compound, space group, system, theory, remark, result, lab value
Sc4Mn2Al2Sn3, "Ibam, #72", -, DFT (PBE), -, net moment 0.00 μB per atom, -
PdPTe, "Cm, #8", uniaxial [100] strain of -1%, MACE-MPA-0 (machine-learned potential), doubtful: it relaxed to a cell whose proportions differ from the given one's by over 8%, "energy relative to the unstrained cell 0.239 meV/atom; uniaxial stress, positive in tension -0.376 GPa", -
Si5CGe4, "Imm2, #44", ε_biax = +1% in the (001) plane, DFT (PBEsol), -, longest distance from Si to its first shell of neighbours 2.385 Å; strain normal to the (001) plane -0.802 %, -
TiVO4, Cmmm, "+1.5% biaxial strain in the (100) plane, other dimensions held", DFT (PBE), -, net moment 0.17 μB per atom, -
SbAs, "P2/m, #10", -, DFT-LDA, -, density of states within about 0.4 eV of the Fermi level 0.198 states/eV per atom, -
CdZrO3, "R3c, #161", "uniaxial ε_[1-100] = +3%, ε⊥ = 0", DFT (PBE), -, hole mass (harmonic mean over directions) 2.434 m_e, -
CsCeO2, "P4/mmm, #123", -, MACE-MPA-0 (machine-learned potential), doubtful: it relaxed to a cell whose proportions differ from the given one's by over 8%; without LO-TO splitting, top optical phonon 325 cm⁻¹, -
LiZnN, "P21/c, #14", -, SevenNet-l3i5+D3(BJ) (machine-learned potential), -, energy of formation -0.31 eV per atom, "LiZnN (F-43m): formation enthalpy -137 kJ/mol (powder, high-temperature oxide melt drop solution calorimetry)"
Cu2CoSnSe4, "Fmm2, #42", at 4.5 GPa, DFT (PBEsol), -, volume 20.6 Å³ per atom, Cu2CoSnSe4 (I-42m) at ambient pressure: volume 22.72 Å³/atom (diffraction)
InSc4N5, "I4/m, #87", -, DFT (PBEsol), -, lowest optical phonon at the zone centre (negative if imaginary) 166.0 cm⁻¹; mean electronic relative permittivity 10.04, -
Ga4InN5, "R-3m, #166", ε_biax = -0.5% in the (0001) plane, PET-OMat-S (machine-learned potential), -, "energy relative to the unstrained cell 0.748 meV/atom; mean in-plane stress, positive in tension -2.359 GPa", -
HfMo2N3, "P-6m2, #187", ε_biax = +3% in the (10-10) plane, DFT (PBEsol), -, density of states within about 0.4 eV of the Fermi level 0.437 states/eV per atom, -
CaCdS2O8, "Amm2, #38", uniaxial [100] strain of +2.4%, HSE06@PBE, -, calculated smallest direct gap 5.948 eV, -
B6N5P, Cm, -2.4% biaxial strain in the (001) plane, DFT (PBE), -, longest distance from P to its first shell of neighbours 1.831 Å; strain normal to the (001) plane 1.056 %, -
Cr2F3Cl3, -, sheet, DFT (PBE), doubtful, electron affinity 4.55 eV, -
GeMo2SnTe6, "R3, #146", ε_biax = -1.5% in the (0001) plane, PBE+D2, -, net moment 0.42 μB per atom, -
WMoCSi, P3m1, -, MACE-MPA-0 (machine-learned potential), -, lowest optical phonon at the zone centre (negative if imaginary) 101.8 cm⁻¹, -
In2GaAlO6, Cm, -, DFT-LDA, doubtful: it includes the strain energy of another functional's geometry, energy of formation -2.21 eV per atom, -
NiMn2Zn, "P4/mmm, #123", -, revPBE, without LO-TO splitting, top optical phonon 293 cm⁻¹, -
InAlO2, "R3m, #160", at 4.5 GPa, DFT (PBE), -, density of states within about 0.2 eV of the Fermi level 0.064 states/eV per atom, -
HfSiTe, -, "sheet, under an in-plane biaxial strain of +2%", MS2, -, work function 4.85 eV, -
TiMoAl6, "P4/mmm, #123", -, DFT-LDA, -, volume 14.5 Å³ per atom, -
Sn2Si3Ge5, "R3m, #160", uniaxial [1-100] strain of -3%, RPBE, -, density of states within about 0.2 eV of the Fermi level 0.062 states/eV per atom, -
H4MgZnO4, C2/m, -, LDA+U, -, mean electron mass 0.38 electron masses, -
AuPd, "P63/mmc, #194", -, DFT (PBEsol), -, density 13.56 g/cm³; mean distance to the nearest neighbour 2.662 Å; lattice constant a 3.942 Å; lattice constant c 5.525 Å; mean distance from the Pd site to its 6 nearest neighbours 2.662 Å, -
TaWAl10, P312, +1.2% uniaxial strain along [11-20], EAM (force field), -, "energy relative to the unstrained cell 0.408 meV/atom; uniaxial stress, positive in tension 0.665 GPa", -
HfMoCN, "P-6, #174", -, PW91, -, energy of formation -0.78 eV per atom, -
rock salt LiCl, -, -, optB86b-vdW, -, volume 16.5 Å³ per atom, volume 17.00 Å³/atom (diffraction)
VTa2MoSi8, "P4/mmm, #123", -, PET-OMat-S (machine-learned potential), -, energy of formation -0.41 eV per atom, -
rutile VO2, P42/mnm, -2.4% biaxial strain in the (001) plane, MACE-MPA-0 (machine-learned potential), doubtful: it relaxed to a cell whose proportions differ from the given one's by over 8%, volume 10.1 Å³ per atom, unstrained VO2 (P42/mnm): volume 9.77 Å³/atom (diffraction)
CSi3, "P-3m1, #164", -, DFT (PBEsol), -, density of states within about 0.2 eV of the Fermi level 0.211 states/eV per atom, -
KBiO2, R-3m, -, PBE+D4, -, lowest optical phonon at the zone centre (negative if imaginary) 41.21 cm⁻¹, -